Computed values

When TiTaC2 in R-3m, no. 166 is calculated with PBEsol, the DOS near E_F (about ±0.2 eV) is 0.292 states/eV per atom and the average v_F is 6.790 10⁵ m/s.
We ran r2SCAN on NbSi4C5 in P3m1, no. 156 and found that its DOS near E_F (about ±0.2 eV) is 0.309 states/eV per atom.
When δ-VN is calculated with PBE, the DOS near E_F (about ±0.2 eV) is 0.868 states/eV per atom.
When CuGeO2 in P4/nmm, no. 129 is calculated with LDA, the DOS near E_F (about ±0.2 eV) is 0.357 states/eV per atom.
We ran PBE on OsAgS3 in R3c, no. 161 and found that its DOS near E_F (about ±0.2 eV) is 0.697 states/eV per atom.
We ran r2SCAN on Cd2AsI in P-6m2 (at 1 GPa) and found that its DOS near E_F (about ±0.2 eV) is 0.184 states/eV per atom and its average v_F is 4.796 10⁵ m/s.
When Ag2AuNbO4 in P-6m2, no. 187 is calculated with PBE (remark: doubtful: the k-mesh, or the interpolation on it, may be too coarse), the DOS near E_F (about ±0.2 eV) is 0.163 states/eV per atom.
We ran r2SCAN on Fe3Co in P4/mmm, no. 123 and found that its DOS near E_F (about ±0.2 eV) is 0.336 states/eV per atom, its average v_F is 5.862 10⁵ m/s, its DOS spin polarization near E_F is -20.86 % and its largest local magnetic moment (spin contribution) is 2.749 μB.
When NbVN2 in Pmm2 (+2.25% biaxial strain in the (001) plane) is calculated with PBEsol, the DOS near E_F (about ±0.2 eV) is 0.126 states/eV per atom, the elastic strain energy is 21.84 meV/atom and the ⟨σ_∥⟩ (tension positive) is 15.70 GPa.
We ran rev-vdW-DF2 on an isolated sheet of V3SSe2Te3 (on the lattice of Pt3SSe2Te3) (remark: doubtful) and found that its DOS near E_F (about ±0.2 eV) is 1.038 states/eV per atom.
We ran vdW-DF2 on LaRh5 in P6/mmm and found that its DOS near E_F (about ±0.2 eV) is 1.432 states/eV per atom.
When B2 CoGa in Pm-3m, no. 221 is calculated with r2SCAN, the DOS near E_F (about ±0.2 eV) is 0.536 states/eV per atom and the average v_F is 2.630 10⁵ m/s.
We ran PW91 on TaGe in F-43m and found that its DOS near E_F (about ±0.2 eV) is 0.821 states/eV per atom and its average v_F is 3.832 10⁵ m/s.
When an isolated sheet of SnWS4 is calculated with PBEsol, the DOS near E_F (about ±0.2 eV) is 0.335 states/eV per atom.
When InSb in P4/mmm, no. 123 (started as P4/mmm) is calculated with PBE, the DOS near E_F (about ±0.2 eV) is 0.543 states/eV per atom and the average v_F is 9.496 10⁵ m/s.
We ran PBE on PdAg2Cu3Sn2 in Pm, no. 6 (+4.5% shear strain between [010] and [001]) and found that its DOS near E_F (about ±0.2 eV) is 0.304 states/eV per atom, its elastic strain energy is 3.178 meV/atom and its τ is 1.387 GPa.
We ran r2SCAN on HfZrN2 in P-3m1 (-0.75% uniaxial strain along [11-20]) and found that its DOS near E_F (about ±0.2 eV) is 0.266 states/eV per atom, its elastic strain energy is 1.108 meV/atom and its axial stress under uniaxial loading (tensile positive) is -3.683 GPa.
We ran PBEsol on AgCu2Al in R3m, no. 160 and found that its DOS near E_F (about ±0.2 eV) is 0.283 states/eV per atom, its average v_F is 8.369 10⁵ m/s, its directionally averaged bare plasma frequency is 6.878 eV, its intraband plasma energy for polarisation parallel to the basal plane is 6.652 eV, its Drude plasma energy ħω_p along the c axis is 7.308 eV and its directionally averaged resistivity–mean free path product is 10.09 10⁻¹⁶ Ω m².
When Co3NiGeSi3 in R3, no. 146 (+1.5% shear strain between [11-20] and [1-100]) is calculated with PBE, the DOS near E_F (about ±0.2 eV) is 0.400 states/eV per atom.
We ran r²SCAN+D3(BJ) on WNbO4 in P-6m2 (-1% biaxial strain in the (0001) plane) and found that its DOS near E_F (about ±0.2 eV) is 0.428 states/eV per atom.
When TiNiAl2 in Fm-3m, no. 225 (at 4.5 GPa) is calculated with PBEsol, the DOS near E_F (about ±0.2 eV) is 1.036 states/eV per atom, the average v_F is 2.179 10⁵ m/s and the DOS spin polarization near E_F is 0.95 %.
We ran LDA on ordered Hf0.5Ti0.5WMo in Imm2, no. 44 (on the lattice of HfZrW2Mo2) and found that its DOS near E_F (about ±0.2 eV) is 0.509 states/eV per atom.
When Li2PbIn in Fm-3m is calculated with PBE (remark: doubtful), the DOS near E_F (about ±0.2 eV) is 0.401 states/eV per atom and the average v_F is 10.35 10⁵ m/s.
We ran AM05 on Ba2TiNbO6 in P4/mmm, no. 123 (on the lattice of Ba2HfNbO6) and found that its DOS near E_F (about ±0.2 eV) is 0.222 states/eV per atom.
We ran r²SCAN+rVV10 on WVS2Se2 in P3m1, no. 156 (+1% biaxial strain in the (0001) plane) and found that its DOS near E_F (about ±0.2 eV) is 0.142 states/eV per atom, its DOS spin polarization near E_F is -51.71 % and its largest local magnetic moment (spin contribution) is 1.016 μB.
When Cd3PbS4 in Cmmm, no. 65 is calculated with PBEsol, the DOS near E_F (about ±0.2 eV) is 0.095 states/eV per atom.
We ran RPBE on MgAl in R-3m, no. 166 and found that its DOS near E_F (about ±0.2 eV) is 0.406 states/eV per atom and its average v_F is 11.92 10⁵ m/s.
When ordered PbGe0.5Sn0.5 in R3m, no. 160 is calculated with PW91, the DOS near E_F (about ±0.2 eV) is 0.277 states/eV per atom.
We ran optB86b-vdW on Cu2NiSn in Fm-3m and found that its DOS near E_F (about ±0.2 eV) is 0.423 states/eV per atom and its average v_F is 7.590 10⁵ m/s.
When MnP-type PdSi is calculated with r2SCAN, the DOS near E_F (about ±0.2 eV) is 0.233 states/eV per atom.
We ran LDA on NiFe in R-3m, no. 166 and found that its DOS near E_F (about ±0.2 eV) is 1.464 states/eV per atom, its average v_F is 2.374 10⁵ m/s, its DOS spin polarization near E_F is -9.39 % and its largest local magnetic moment (spin contribution) is 2.037 μB. Experimentally, NiFe (alloy, Fm-3m) has an ordered moment of 2.6 μB (for Fe, neutron diffuse scattering).
When rock-salt VC in Fm-3m is calculated with PBEsol, the DOS near E_F (about ±0.2 eV) is 0.551 states/eV per atom, the average v_F is 4.769 10⁵ m/s, the arithmetic mean of the Voigt and Reuss shear moduli is 225.4 GPa, the Hill Young's modulus E_H is 549.0 GPa, the elastic tensor component C11 is 696.5 GPa and the elastic tensor component C12 is 138.5 GPa. In the lab, it shows a shear modulus of 159 GPa and a Young's modulus of 420 GPa.